{"formula": "Ga2ScBN4", "sg": "Pm", "xc": "GLLB-SC", "directional harmonic mean hole mass ⟨1/mh*⟩⁻¹ [m0]": 0.507}
{"formula": "Zn6S5Se", "sg": "P3m1", "xc": "DFT (PBE)", "directional harmonic mean hole mass ⟨1/mh*⟩⁻¹ [m0]": 0.423}
{"formula": "potassium trifluorostannate(II) (KSnF3)", "sg": "Pm-3m", "xc": "DFT-LDA", "directional harmonic mean hole mass ⟨1/mh*⟩⁻¹ [m0]": 0.209}
{"formula": "SnSiO4", "sg": "Cc", "xc": "DFT-LDA", "remark": "doubtful", "directional harmonic mean hole mass ⟨1/mh*⟩⁻¹ [m0]": 3.691}
{"formula": "tetragonal perovskite lead titanate", "case": "-1.6% (110) biaxial strain", "xc": "DFT-LDA", "directional harmonic mean hole mass ⟨1/mh*⟩⁻¹ [m0]": 0.417, "strain energy per atom [meV per atom]": 4.620, "average of the two in-plane principal stresses (tension taken as positive) [GPa]": -3.947}
{"formula": "Tl3AsSe3", "sg": "R3m", "xc": "r2SCAN meta-GGA", "directional harmonic mean hole mass ⟨1/mh*⟩⁻¹ [m0]": 0.445}
{"formula": "Mg2Zn3O5", "sg": "I-4m2", "case": "+0.75% uniaxial strain along [001]", "xc": "DFT-LDA", "directional harmonic mean hole mass ⟨1/mh*⟩⁻¹ [m0]": 0.818}
{"formula": "Zr3LaSrLiO9", "sg": "P3m1", "xc": "DFT (PBE)", "directional harmonic mean hole mass ⟨1/mh*⟩⁻¹ [m0]": 1.614}
{"formula": "ZrHfGe2O8", "sg": "I-4", "case": "+0.5% strain applied along the [110] axis", "xc": "DFT (PBE)", "remark": "doubtful", "directional harmonic mean hole mass ⟨1/mh*⟩⁻¹ [m0]": 1.458}
{"formula": "RbGeBrI2", "sg": "Cm", "xc": "WC", "directional harmonic mean hole mass ⟨1/mh*⟩⁻¹ [m0]": 0.126}
{"formula": "calcium titanate (CaTiO3)", "sg": "R3m", "xc": "DFT (PBE)", "directional harmonic mean hole mass ⟨1/mh*⟩⁻¹ [m0]": 1.299}
{"formula": "GaZn2AgO4", "sg": "P2/m", "case": "+1.2% strain applied along the [001] axis", "xc": "DFT (PBEsol)", "directional harmonic mean hole mass ⟨1/mh*⟩⁻¹ [m0]": 0.599, "strain energy per atom [meV per atom]": 0.414, "uniaxial stress σ (positive in tension) [GPa]": 1.236}
{"formula": "HgBe3S2Se2", "sg": "Pmm2", "case": "+2% biaxial strain in the (010) plane, other dimensions held", "xc": "r2SCAN meta-GGA", "directional harmonic mean hole mass ⟨1/mh*⟩⁻¹ [m0]": 0.691, "strain energy per atom [meV per atom]": 8.337, "average of the two in-plane principal stresses (tension taken as positive) [GPa]": 3.580}
{"formula": "SbTaO4", "sg": "Cmmm", "xc": "DFT (PBEsol)", "remark": "doubtful", "directional harmonic mean hole mass ⟨1/mh*⟩⁻¹ [m0]": 1.365}
{"formula": "Al4GaInN6", "sg": "P3m1", "xc": "DFT (PBEsol)", "directional harmonic mean hole mass ⟨1/mh*⟩⁻¹ [m0]": 0.770}
{"formula": "Ti3ZrO8", "sg": "Cm", "xc": "GFN1-xTB (tight binding)", "remark": "doubtful", "directional harmonic mean hole mass ⟨1/mh*⟩⁻¹ [m0]": 3.983}
{"formula": "ZrNBr", "sg": "Pmmn", "case": "-0.8% biaxial strain in the (001) plane", "xc": "PBE+D3(BJ)", "directional harmonic mean hole mass ⟨1/mh*⟩⁻¹ [m0]": 0.737, "strain energy per atom [meV per atom]": 1.760, "average of the two in-plane principal stresses (tension taken as positive) [GPa]": -1.567}
{"formula": "Ge3Hf3N8", "sg": "Pm", "xc": "optB88-vdW", "remark": "doubtful", "directional harmonic mean hole mass ⟨1/mh*⟩⁻¹ [m0]": 1.580}
{"formula": "WMo3S3Se5", "sg": "P3m1", "case": "-1.5% biaxial strain in the (0001) plane", "xc": "GFN1-xTB (tight binding)", "remark": "doubtful: it relaxed to a cell whose proportions differ from the given one's by over 8%", "directional harmonic mean hole mass ⟨1/mh*⟩⁻¹ [m0]": 1.189, "strain energy per atom [meV per atom]": 4.813, "average of the two in-plane principal stresses (tension taken as positive) [GPa]": -2.792}
{"formula": "B4 magnesium selenide", "xc": "GLLB-SC", "directional harmonic mean hole mass ⟨1/mh*⟩⁻¹ [m0]": 0.675}
{"formula": "MgZn4Se5", "sg": "R3m", "xc": "DFT (PBE)", "directional harmonic mean hole mass ⟨1/mh*⟩⁻¹ [m0]": 0.281}
{"formula": "Bi2Te3", "sg": "R-3m", "case": "+0.75% biaxial strain in the (0001) plane", "xc": "MS2", "remark": "doubtful: the gap is so narrow that the bands may be inverted", "directional harmonic mean hole mass ⟨1/mh*⟩⁻¹ [m0]": 0.056, "experimental value": "unstrained Bi2Te3 (R-3m): hole mass = 0.2 m_e (300 K)"}
{"formula": "delafossite TaAgN2", "sg": "R-3m", "case": "+2% equibiaxial strain in (0001), other strain components zero", "xc": "mBJ", "directional harmonic mean hole mass ⟨1/mh*⟩⁻¹ [m0]": 0.472}
{"formula": "beta-silicon nitride", "xc": "DFT-LDA", "directional harmonic mean hole mass ⟨1/mh*⟩⁻¹ [m0]": 0.980}
{"formula": "AlGa3O6", "sg": "R3", "case": "+2% equibiaxial strain in (0001), other strain components zero", "xc": "DFT (PBE)", "directional harmonic mean hole mass ⟨1/mh*⟩⁻¹ [m0]": 1.656, "strain energy per atom [meV per atom]": 11.60, "average of the two in-plane principal stresses (tension taken as positive) [GPa]": 9.737}
{"formula": "SnTiSi2O8", "sg": "P3", "xc": "r2SCAN meta-GGA", "directional harmonic mean hole mass ⟨1/mh*⟩⁻¹ [m0]": 1.570}
{"formula": "La2NiSiO6", "sg": "P-1", "xc": "PW91", "remark": "doubtful", "directional harmonic mean hole mass ⟨1/mh*⟩⁻¹ [m0]": 3.457}
{"formula": "chalcopyrite CuGaS2", "sg": "I-42d", "xc": "DFT-LDA", "directional harmonic mean hole mass ⟨1/mh*⟩⁻¹ [m0]": 0.257, "experimental value": "hole mass = 0.69 m_e (chalcopyrite)"}
{"formula": "YSc3InN5", "sg": "Cm", "case": "+2.4% uniaxial strain along [010]", "xc": "DFT-LDA", "directional harmonic mean hole mass ⟨1/mh*⟩⁻¹ [m0]": 0.562, "strain energy per atom [meV per atom]": 7.126, "uniaxial stress σ (positive in tension) [GPa]": 8.121}
{"formula": "3R-MoS2", "sg": "R3m", "case": "+1% biaxial strain in the (0001) plane, other dimensions held", "xc": "r2SCAN meta-GGA", "directional harmonic mean hole mass ⟨1/mh*⟩⁻¹ [m0]": 0.615, "experimental value": "unstrained MoS2 (2H, P63/mmc): hole mass = 0.8 m_e (in the basal plane, 20 K, ARPES)"}
{"formula": "TiGe3O8", "sg": "Immm", "xc": "vdW-DF-cx", "directional harmonic mean hole mass ⟨1/mh*⟩⁻¹ [m0]": 1.500}
{"formula": "lutetium niobate (LuNbO4)", "sg": "P-4m2", "case": "pressurized to 4 GPa", "xc": "PW91", "directional harmonic mean hole mass ⟨1/mh*⟩⁻¹ [m0]": 1.413}